Calculated properties

- Mg3CdZn2S6 (Cm), neutral Cd-on-Zn antisite (site 2 of 2), 36-atom cell, from the pure elements: LDA (remark: doubtful: it includes the strain energy of another functional's geometry) formation energy E_f 0.22 eV
- orthorhombic LuPtAl (Pnma), neutral carbon interstitial (C_i), 24-site supercell, all Δμ = 0 relative to the elemental phases: GGA-PBEsol formation energy E_f 1.44 eV
- In7AsSb6 (Cm), Sn substituting for In (site 7 of 7), 1 in 21: PET-MAD-S 1.6 (machine-learned potential) substitution energy 0.49 eV
- orthorhombic NiSi (Pmmn), gallium substitutional on nickel (Ga_Ni), 1/16 substitution: r²SCAN (remark: doubtful: the k-mesh, or the interpolation on it, may be too coarse) cell parameter a 2.970 Å, unit-cell edge length b 3.325 Å
- In2AlAs3 (Cmc21), (110) surface, 12.4 Å film: optB88-vdW (remark: doubtful: it includes the strain energy of another functional's geometry) specific surface energy 0.61 J m⁻²
- orthorhombic Li3Zn5Ag6 (Amm2): AM05 electronic density of states near the Fermi level (within about 0.4 eV) 0.286 states/eV per atom
- orthorhombic ordered YAs0.75Sb0.25 (Cmmm), germanium substitutional on antimony (Ge_Sb), 1/4 substitution: GGA-PBEsol substitution energy 0.86 eV
- tetragonal InSn2Te4 (I-42d): PET-OMat-S (machine-learned potential) elastic stiffness c44 8.85 GPa, Hill-averaged Poisson ratio 0.296, longitudinal acoustic velocity (polycrystalline average) 2.602 km s⁻¹, polycrystalline shear wave velocity 1.401 km s⁻¹, Debye temperature from elastic constants 141.2 K
- tetragonal Zr2Fe2In (P4/mbm), tantalum substitutional on zirconium (Ta_Zr), 1/12 substitution: LDA (remark: doubtful: it includes the strain energy of another functional's geometry) substitution energy 0.67 eV
- triclinic Ti2HfSnS8 (P-1): r²SCAN+D3(BJ) volume per atom 21.0 Å³ per atom
- tetragonal Zr2NbRh (P4/mmm), (110) surface plane, 11.6 Å slab: r²SCAN specific surface energy 1.92 J m⁻²
- monoclinic W3Mo2S5Se5 (Cm), 2D sheet, 1 ML: HSE06+D3(BJ) (remark: doubtful) E_vac − E_VBM 5.78 eV
- orthorhombic NaH3Si2O6 (Fdd2): r²SCAN+D3(BJ) one-third of the trace of the high-frequency dielectric tensor 2.286, n_avg (long-wavelength limit, mean over directions) 1.512 [lab value: refractive index 1.507 (at 589 nm, middle principal value)]
- Hf2ZrVN4 (R3m), (11-20) surface, 4.7 Å film: r²SCAN workfunction 3.25 eV
- rhombohedral ordered In0.625Al0.375As (R3m): LDA calculated HOMO-LUMO gap 0.089 eV
- CoNi3 (Imm2), (100) surface, 4.9 Å film: GGA-PBEsol workfunction 4.56 eV
- tetragonal Ti4MnAu3 (P4/mmm), zirconium substitutional on titanium (Zr_Ti) (13-fold site), with 25% zirconium: HSE06 (remark: doubtful: the cells may be in different spin or electronic states, so their differences needn't come from the stated change) spin polarization near the Fermi level 2.82 %, net magnetic moment of the simulation cell (spin only) 2.465 μB, largest atomic spin magnetic moment 1.079 μB
- In2Ga4AlSb7 (Imm2), neutral Sb-on-In antisite, 28-atom cell, from the pure elements: SevenNet-l3i5 (machine-learned potential) formation energy E_f 1.05 eV
- monoclinic K2PdF4 (C2/m), (110) surface plane, 5.0 Å slab: GGA-PBEsol E_vac − E_VBM 4.38 eV
- β-NiAl, chromium substitutional on nickel (Cr_Ni), with 12.5% chromium: GGA-PBEsol electronic density of states near the Fermi level (within about 0.4 eV) 0.446 states/eV per atom, spin polarization near the Fermi level -7.05 %, net magnetic moment of the simulation cell (spin only) 0.814 μB, largest atomic spin magnetic moment 0.774 μB
- hexagonal Mg2RuIn (P63/mmc): GGA-PBEsol electronic density of states near the Fermi level (within about 0.2 eV) 0.535 states/eV per atom, G_H 31.12 GPa, Young's modulus E in the Hill approximation 83.30 GPa, elastic stiffness c11 150.3 GPa, elastic stiffness c12 104.6 GPa, elastic stiffness c13 34.34 GPa
- trigonal AuInBi (P3m1), tin substitutional on indium (Sn_In) (site 1 of 3), 1/12 substitution: GGA-PBEsol substitution energy 0.06 eV
- orthorhombic V4WRu (Cmmm), (100) surface plane, 4.2 Å slab: r²SCAN specific surface energy 3.06 J m⁻²
- hexagonal BaMo6Te6 (P-6), neutral molybdenum vacancy (V_Mo) (site 1 of 2), 26 atoms per supercell: r²SCAN mean outward NN displacement Δr around the defect -0.039 Å, maximum host-atom displacement Δr_max 0.101 Å